First-principles data

Formula  Symmetry  System  Theory  Remark  Result  experiment
TaSn2Se6  C2/m  -  HSE06+D3(BJ)  -  computed band gap 0.0 eV  -
Ba$_{2}$ZrGeO$_{6}$  Fm$\bar{3}$m  Al replacing Ge, 1 in 4  PBEsol  doubtful  net spin moment of the cell 0.296 μB; largest spin moment on one atom 0.026 μB  -
Y$_{3}$C$_{2}$(11$\bar{2}$0)  P$\bar{3}$m1  7.2 Å film  r2SCAN  -  surface energy 1.5 J/m2  -
Hf$_{2}$NbVN$_{4}$(010)  Cm  4.7 Å film  HSE06  doubtful: it includes the strain energy of another functional's geometry  surface energy 2.7 J/m2  -
In$_{3}$GaAl$_{3}$N$_{7}$  R3m  S replacing N (site 3 of 7), 1 in 21  PBEsol  -  substitution energy 0.8 eV  -
Ga$_{4}$SiO$_{8}$(110)  C2/m  8.5 Å film  r²SCAN+D4  -  electron affinity 4.8 eV  -
SbGaTe$_{3}$  P$\bar{1}$  neutral Ga-on-Te antisite defect (site 3 of 3), 30-atom cell  HSE06+D3(BJ)  -  computed widest gap near the Fermi level 0.641 eV; computed gap between filled and empty levels 0.000 eV  -
SrCaPtAl(11$\bar{2}$0)  R3m  10.8 Å film  r2SCAN  -  mean distance to the nearest neighbour 2.749 Å; distance between the film's outermost nuclei 8.965 Å; shortest distance between two atoms 2.389 Å  -
Cu3Au-type PdCu$_{3}$  -  Zr replacing Pd, 1 in 8  r2SCAN  -  density of states within about 0.4 eV of the Fermi level 0.373 states/eV per atom  -
BaCu$_{2}$Si(10$\bar{1}$0)  P6$_{3}$/mmc  10.7 Å film  HSE06  doubtful: it includes the strain energy of another functional's geometry  surface energy 0.9 J/m2  -
In$_{2}$Ga$_{3}$PSb$_{4}$  R3m  -  PET-OMat-S (machine-learned potential)  -  energy of formation -0.1 eV/atom  -
Cs$_{2}$MgFeH$_{6}$  P$\bar{3}$m1  -  SG4  -  static permittivity 9  -
BaLu$_{2}$O$_{4}$  Fd$\bar{3}$m  -  SevenNet-0 (machine-learned potential)  -  energy of formation -3.4 eV/atom  -
RhAl$_{8}$(001)  I4/mmm  7.9 Å film  PBEsol  -  work function 4.4 eV  -
NbWMo$_{4}$(010)  Cmm2  8.9 Å film  PBEsol  -  density of states within about 0.2 eV of the Fermi level 0.834 states/eV per atom  -
HfZr$_{2}$Se$_{3}$Te$_{3}$  P3m1  S replacing Te (site 3 of 3), 1 in 12  HSE06+D3(BJ)  -  density of states within about 0.4 eV of the Fermi level 0.152 states/eV per atom  -
double perovskite Ba$_{2}$InSbO$_{6}$  -  Ge replacing In, 1 in 4  r2SCAN  -  lattice constant a 8.268 Å; mean distance from the doped site to its 6 nearest neighbours 2.025 Å; change in volume per atom -0.992 %  -
SrAg$_{6}$F$_{8}$  R$\bar{3}$  O replacing F (7-fold site), 1 in 24  HSE06  -  computed gap between filled and empty levels 1.067 eV; net spin moment of the cell 1 μB; largest spin moment on one atom 0.400 μB  -
Cs$_{2}$MgBr$_{4}$(100)  I4/mmm  13.4 Å film  r2SCAN  -  electron affinity 1.7 eV  -
alpha-GeS  -  freestanding sheet, 4 layers  rev-vdW-DF2  -  ionization energy 5.1 eV  GeS (orthorhombic (GeS-type, Pnma)): ionisation energy = 5.7 eV (photoemission)
Rh5In6  Immm  (001) surface, 13.6 Å film  r2SCAN  -  computed band gap 0.0 eV  -
YRu$_{2}$Zn$_{2}$C  P4/mmm  neutral H interstitial defect, 24-atom cell  r²SCAN+D3(BJ)-ATM+SOC  -  density of states within about 0.4 eV of the Fermi level 0.406 states/eV per atom  -
HfRh3Ge2  P63/mmc  -  r2SCAN  -  lattice constant a 4.243 Å; lattice constant c 11.65 Å  -
Ru$_{2}$Ga  P2$_{1}$/m  -  HSE06  -  computed band gap 0.0 eV  -